Computed values

Experiment gives CdSe (P63mc) a volume of 28.05 Å³/atom (diffraction).
Task: estimate the HSEsol result for CdSe in P3121.
Answer: volume per atom 25 Å³ per atom

Task: estimate the r2SCAN result for ZnBi₂ZrO₆ in R3, No. 146.
Answer: volume per atom 14 Å³ per atom